Calculated properties

According to r²SCAN+rVV10, the (102) surface of Cs2Te (space group Pnma) has a specific surface energy of 0.28 J m⁻².

At the HSEsol level, Sn2OF2 (space group C2/m) shows a computed smallest direct band-gap energy Eg,dir of 3.32 eV, a ρ_calc of 5.31 g/cm³ and an energy relative to the most stable decomposition products of 19 meV per atom. As measured, it has a density of 5.11 g/cm³ (single crystal, measured density).

According to DFT-r2SCAN, CsTaW2N6 (space group I41/a) has an E_f of -0.71 eV/atom.

At the Boltzmann equation in the hybrid HSE06, with C's mass set to 72.6 level, calcite-type magnesium carbonate (temperature: 300, grain: 20, mass of: C, mass: 72.6) shows a mean LTC at 300 K and 20 nm grain size from BTE calculations with the HSE06 hybrid functional after changing one element's atomic mass of 6.12 W/mK.

At the r²SCAN+rVV10 level, InS2Y (space group No. 166) shows a shear modulus of 27 GPa and a Young's modulus E of 69 GPa.

According to r²SCANh, of the electrons alone, at long wavelengths, anti-Ruddlesden-Popper OSb2Sr4 (space group No. 139) has a linear birefringence of 0.078 and a refractive index n of 2.609.

At the DFT-r2SCAN level, Al4As4SeZn (space group No. 160) shows a magnetic moment of 0.00 μB per atom.

According to DFT-PBEsol, the (02-21) facet of N7Nb6 (space group No. 148) has a work function of 3.47 eV.

At the DFT-r2SCAN level, LiN9Sc5Zr3 (space group No. 42) shows a shear modulus of 161 GPa and a Young's modulus E of 387 GPa.

At the DFT-r2SCAN level, ordered GeTe0.5Se0.5 (space group No. 166) shows an incompressibility of 57 GPa. When GeTe0.5Se0.5 (alloy, R3m) is measured, the bulk modulus is 43 GPa (synchrotron powder XRD in a diamond anvil cell).

According to a learned potential, on a structure that the potential relaxed and DFT didn't, CaLuO3 (space group No. 10) has a V_MLIP (MLIP-relaxed geometry, not DFT-relaxed) of 16.19 Å3/atom, an energy of formation ΔEf from a machine-learned interatomic potential at the geometry optimized with that potential rather than DFT of -3.167 eV/atom and a ML-potential decomposition energy (negative if stable, structure relaxed by the potential and not by DFT) of 172 meV per atom.

At the DFT-r2SCAN level, the (21-30) facet of 2H-gallium phosphide shows a specific surface energy of 0.81 J m⁻². In experiments on GaP (zinc-blende, F-43m), the surface energy is 1.9 J/m² ((110) face).

According to DFT-HSE06, ordered Hg0.25Zn0.75Se0.5S0.5 (space group No. 42) has a magnetic moment of 0.00 μB per atom.

At the linear response in r²SCAN level, AsMgPd (space group No. 216) (spin-orbit: if heavy) shows a r2SCAN electron-phonon coupling constant λ including any spin-orbit correction of 0.71.

According to DFT-HSE06, Al3N6Na (space group No. 31) has a computed energy band gap of 4.05 eV.

According to r²SCAN+rVV10, Hg4As3P5 (space group P1) has a computed energy band gap of 0.61 eV.

According to r²SCAN+rVV10, Sr(NH3)2Te (space group C2/c) has a computed smallest direct band-gap energy Eg,dir of 2.52 eV.

At the DFT-PBEsol level, the (10-10) facet of CrGeTa (space group No. 189) (treated as non-magnetic) shows a specific surface energy of 2.82 J m⁻².

According to DFT-r2SCAN, the (0001) facet of NOsW2 (space group No. 194) has a specific surface energy of 2.26 J m⁻².

According to Boltzmann equation in PET-MAD, on a structure that the potential relaxed and DFT didn't, corundum-type Mg4Ta2O9 (space group P-3c1) (temperature: 300) has a relative coherence contribution to the lattice thermal conductivity at 300 K (BTE, machine-learned potential) of 7.99 %, a fractional four-phonon scattering rate Γ4/Γ_tot of heat-carrying phonons at 300 K from the Boltzmann transport equation (BTE) using an ML interatomic potential of 3.8 %, a phonon MFP at 50% of cumulative κL at 300 K from the Boltzmann transport equation with an MLIP of 42.3 nm, a lattice thermal conductivity along the a axis at 300 K from the Boltzmann transport equation with a machine learning interatomic potential of 6.68 W/mK, a κph,b (300 K, MLIP + BTE) of 6.68 W/mK and a κL,c(300 K) from MLIP + phonon BTE of 7.86 W/mK.

At the DFT-HSE06 level, InS9 (space group P-3) shows a computed smallest direct band-gap energy Eg,dir of 2.86 eV, a ρ_calc of 2.22 g/cm³ and an energy relative to the most stable decomposition products of 96 meV per atom.

According to Boltzmann equation in the hybrid HSE06, schafarzikite-type NiO4Sb2 (remark: without scattering by spins) has a lattice thermal conductivity anisotropy κ_max/κ_min at 300 K (HSE06) of 1.6, a κL along the lowest-κL direction (HSE06, 300 K) of 2.59 W/mK and an average lattice thermal conductivity at 300 K from the Boltzmann transport equation (HSE06) of 3.10 W/mK.

According to HSE06+D3, FPbS2Sb (space group No. 12) has a magnetic moment of 0.00 μB per atom.

According to r²SCAN+U, vanadium dioxyfluoride (VO2F) (space group No. 35) has a magnetic moment of 0.00 μB per atom.

At the HSEsol level, Ag2S2SnTe2Zn (space group No. 42) shows a mean atomic volume of 26.4 Å3/atom.

According to DFT-r2SCAN, Ca6N14Ta5Ti3 (space group No. 10) has a computed energy band gap of 0.00 eV.

At the DFT-r2SCAN level, GdFeNi2 (space group R-3m) shows a computed energy band gap of 0.00 eV.

According to DFT-r2SCAN, CIn2N4Y7 (space group No. 164) has a shear modulus of 70 GPa and a Young's modulus E of 172 GPa.

According to DFT-r2SCAN, Be3Co5GeSi (space group No. 129) (remark: the magnetic order is undecided) has a maximum magnetic moment on an individual atom of 0.48 μB, a Js of 0.01 T, a modulus of the electron spin polarization P(EF) of 6 % and a min(E_non-FM) − EFM of -1 meV per magnetic atom.

At the DFT-HSE06 level, orthorhombic beryllium silicon nitride shows a computed smallest direct band-gap energy Eg,dir of 6.66 eV and a ρ_calc of 3.26 g/cm³. When BeSiN2 (Pna21) is measured, the density is 3.24 g/cm³ (298 K, X-ray).

At the DFT-r2SCAN level, the (010) facet of ordered In0.25Ga0.75N (space group No. 31) (different surface termination) shows a specific surface energy of 1.76 J m⁻².

According to DFT-r2SCAN, Os2RuZr3 (space group No. 164) has a room-temperature resistivity of 4.8 micro-ohm cm.